Formula, Symmetry, Case, Method, Remark, Result, expt.
mercury chloride HgCl2, Pnma, -, HSE06, it relaxed far from the starting structure, unit-cell parameter a 13.927 Å; unit cell dimension b 6.591 Å; unit-cell edge length c 4.243 Å, "a = 12.776, b = 5.986, c = 4.333 Å (on the paper's own axes)"
Rb5Li6B11O22, C2, -, PBEsol, -, theoretical bandgap energy 4.4 eV, -
monoclinic NaSbS2, C2/c, on the r2SCAN structure, HSE06, -, theoretical bandgap energy 1.6 eV, "band gap 1.73 eV (monoclinic, powder, 300 K, UV-Vis diffuse reflectance)"
LiZnN, F-43m, -, HSE06, -, theoretical bandgap energy 1.9 eV, band gap 1.98 eV (photoacoustic spectroscopy)